Formula & Symmetry & System & Functional & Remark & Result & lab value \\
\hline
fcc Co & - & - & DFT (PBE) & - & stiffness matrix element C12 165.3 GPa; stiffness matrix element C44 142.6 GPa; largest single-site spin moment (m$_{max}$) 1.757 Bohr magnetons; Poisson's ratio (Voigt–Reuss–Hill average) 0.287; longitudinal sound velocity v$_{l}$ (polycrystalline) 6.195 km/s; speed of sound (shear waves, polycrystal) 3.385 km/s & C12 = 160 GPa (298 K), C44 = 92 GPa (298 K), Poisson's ratio = 0.337 (β (fcc), 298 K); Co (P63/mmc): longitudinal speed of sound = 5.73 km/s (298 K), transverse speed of sound = 3000 m/s; Co (cubic close-packed (fcc), nanocrystalline, Fm-3m): ordered moment = 1.8 μB (film, 21.6 nm, for Co, 300 K, SQUID magnetometry) \\
CuBiTe$_{2}$ & R$\bar{3}$m & at a pressure of 3 GPa & DFT (r2SCAN) & - & change in cell volume -4.607 % & - \\
GaAlAs$_{2}$ & Pmc2$_{1}$ & - & DFT (PBEsol) & - & atomic volume 22.8 Å³/atom & - \\
Pb$_{2}$MnV$_{6}$O$_{18}$ & R3 & - & PBE+U & - & unit-cell parameter a 9.988 angstrom; lattice parameter c 12.49 angstrom & - \\
Si$_{2}$GeSn & P3m1 & biaxially strained by -1.2% in the (10$\bar{1}$0) plane & DFT (PBEsol) & - & DOS near E$_{F}$ (about ±0.2 eV) 0.041 states/eV per atom & - \\
GeSi2 & Cm & +1.6% uniaxial strain along [010] & PET-OMat-S (machine-learned potential) & - & strain-induced change in total energy 2.148 meV atom⁻¹; σ (uniaxial, tension positive) 1.843 GPa & - \\
MgTlGe & P63mc & - & PW91 & - & atomic volume 26.4 Å³/atom & - \\
Mo$_{3}$VS$_{8}$ & Pmm2 & biaxially strained by +0.5% in the (010) plane & DFT (LDA) & - & DOS near E$_{F}$ (about ±0.4 eV) 0.239 states/eV per atom & - \\
GaAlN2 & Ima2 & - & MACE-MPA-0 (machine-learned potential) & - & formation energy per atom -0.99 eV atom⁻¹ & - \\
cubic SrTiO$_{3}$ & Pm$\bar{3}$m & biaxially strained by +0.8% in the (001) plane & DFT (PBE) & without LO-TO splitting & highest optical phonon frequency at Γ 509 1/cm & unstrained SrTiO3 (cubic perovskite, Pm-3m): highest zone-centre phonon = 546 cm⁻¹ (earlier experimental reports) \\
Co$_{3}$Cu$_{3}$Al$_{2}$ & Fmmm & - & DFT (PBEsol) & - & net magnetic moment μ 0.28 μB per atom & - \\
PbSnTe2 & R-3m & - & PET-OMAD-S (machine-learned potential) & - & lowest optical-branch frequency at the BZ center (negative for an imaginary mode) 35.54 1/cm & - \\
InBN$_{2}$ & P3m1 & - & DFT (LDA) & doubtful & formation energy per atom -0.09 eV atom⁻¹ & - \\
AgGaSeS & I2$_{1}$2$_{1}$2$_{1}$ & biaxially strained by -3% in the (001) plane & GLLB-SC & - & reciprocal of the direction-averaged inverse hole effective mass 0.335 m_0 & - \\
bcc Cr & - & - & DFT (r2SCAN) & doubtful & bulk modulus K 287 GPa & bulk modulus = 160.2 GPa \\
RuSe2 & Pnnm & -2.4% uniaxial strain along [010] & DFT (PBEsol) & without LO-TO splitting & highest optical phonon frequency at Γ 304 1/cm & - \\
Cs2Ga2SO3 & R-3m & - & hybrid DFT (HSE06) & - & calculated E$_{g}$ 3.30 eV & - \\
BiSbSeTe$_{2}$ & R3m & uniaxial [0001] strain of -2.4% & GLLB-SC & - & calculated minimum direct band gap 0.228 eV & - \\
Pd$_{3}$Cd$_{3}$Bi$_{2}$ & Pm & - & AM05 & doubtful: it includes the strain energy of another functional's geometry & formation energy per atom -0.20 eV atom⁻¹ & - \\
1T-TiTe$_{2}$ & - & biaxially strained by -1.6% in the (0001) plane & rev-vdW-DF2 & - & atomic volume 25.9 Å³/atom & unstrained TiTe2 (P-3m1): volume = 26.76 Å³/atom (diffraction) \\
ZnSiN$_{2}$ & R$\bar{3}$m & - & DFT (PBEsol) & - & stiffness matrix element C33 501.9 GPa; stiffness matrix element C44 70.75 GPa; Poisson's ratio (Voigt–Reuss–Hill average) 0.280; longitudinal sound velocity v$_{l}$ (polycrystalline) 8.527 km/s; speed of sound (shear waves, polycrystal) 4.716 km/s; elastic Debye temperature θ$_{D}$ 764.6 K & - \\
Y2Re4SnGeC2 & Amm2 & - & DFT (PBEsol) & - & crystal density 11.36 g/cm^3; average nearest-neighbor distance ⟨d$_{NN}$⟩ 2.221 angstrom; unit-cell parameter a 7.638 angstrom; b-axis lattice constant 4.007 angstrom; lattice parameter c 10.87 angstrom; mean distance d$_{avg}$ of the 6 nearest atoms from the Sn site 2.649 angstrom & - \\
Na$_{9}$Ga$_{4}$ & Cmcm & at a pressure of 1 GPa & DFT (r2SCAN) & - & longest Na bond length in the first coordination shell 3.852 angstrom; change in cell volume -5.191 % & - \\
A15 Cr$_{3}$Ga & - & in the V$_{3}$Ga lattice & DFT (PBEsol) & - & average nearest-neighbor distance ⟨d$_{NN}$⟩ 2.441 angstrom; mean distance d$_{avg}$ of the 14 nearest atoms from the Cr site 2.755 angstrom & - \\